When KMnFeP2 (Cmme) is calculated with r2SCAN+rVV10, the calculated electronic band gap is 0.7 eV.
We ran DFT-r2SCAN on LiYRh4B4 (F222) and found that its formation energy is -0.6 eV/atom.
When orthorhombic KAgThS3 (Cmcm) is calculated with an optimally tuned hybrid (PBE-based), the tuned amount of Fock exchange in the short range is 31.6 % and the Wannier spread Ω of the orbital used for tuning is 2.38 Å².
We ran r2SCAN+rVV10 on KNaAu2Se2 (P21/m) and found that its calculated dE_g/d ln V is 0.04 eV, its dE_g/dP is -2.3 meV per GPa and its calculated change in the minimum direct gap per unit volumetric strain is -0.16 eV.
We ran r2SCAN+rVV10 on tetragonal Rb2HgGePo4 (I-42m) and found that its bulk elastic modulus is 19 GPa.
We ran r2SCAN+U on Fe2TiO5 (Cmcm) and found that its magnetic moment per atom is 0.0 μB per atom.
We ran DFT-PBE on cubic Hf2CoCu (Fm-3m) and found that its formation energy is -0.2 eV/atom.
When monoclinic K2B3H11 (Cm) is calculated with DFT-PBE, the atomic volume is 12 Å3/atom.
When monoclinic Hg7O6F2 (C2) is calculated with r2SCAN+D4, the volumetric mass density is 10.48 g cm⁻³.
We ran DFT-HSE06 on KFeO (I4/mmm) and found that its calculated Eg^dir is 1.02 eV.
We ran DFT-PBE on trigonal Mn4FeGe3 (P-31m) and found that its magnetic moment per atom is 1.6 μB per atom. Experiment gives Mn0.8Fe0.2Ge0.6 (alloy, P63/mcm) a saturation moment per atom of 1.312 μB (Sucksmith balance).
We ran r2SCAN+rVV10 on orthorhombic BaPN2I (C2221) and found that its bulk elastic modulus is 49 GPa.
We ran DFT-r2SCAN on tetragonal sodium gallium hydride (NaGaH4) (I-42m) and found that its bulk elastic modulus is 16 GPa.
We ran r2SCAN+U+rVV10 on orthorhombic FeIrCl6 (Fdd2) and found that its volumetric mass density is 4.26 g cm⁻³.
When YRhIn (Pnma) is calculated with DFT-r2SCAN, the atomic volume is 21 Å3/atom.
When tetragonal Cs4Na2O (I4/mmm) is calculated with DFT-PBE, the formation energy is -0.4 eV/atom.
When tetragonal platinum dibismuthide (PtBi2) (I4/mmm) is calculated with DFT-PBE, the magnetic moment per atom is 0.0 μB per atom.
When monoclinic Ni3O2(BO3) (P2/m) is calculated with DFT-r2SCAN (remark: the magnetic order is undecided), the magnetic moment per atom is 0.1 μB per atom.
We ran DFT-r2SCAN on tetragonal SrCdSiS4 (I-4) and found that its atomic volume is 24 Å3/atom.
When monoclinic TlBiSI2 (P21/m) is calculated with rev-vdW-DF2, the volumetric mass density is 6.42 g cm⁻³ and the energy relative to competing phases is 27 meV/atom.
We ran DFT-PBE on ZrTaS3 (P-31m) and found that its formation energy is -1.3 eV/atom.
When trigonal CaThI4 (P3m1) is calculated with r2SCAN+rVV10 (remark: the crystal is unstable), the reaction energy for release of solid iodine is 1.74 eV per I atom.
When orthorhombic Rb2OsTaO6 (Imma) is calculated with DFT-r2SCAN, the volumetric mass density is 7.11 g cm⁻³ and the energy of cohesion is 5.56 eV/atom.
When rhombohedral potassium chromite (KCrO2) (R-3m) (element: Cr) is calculated with r2SCAN+U (U by linear response), the r2SCAN+U band gap (on-site term only, from r2SCAN linear response) is 4.93 eV.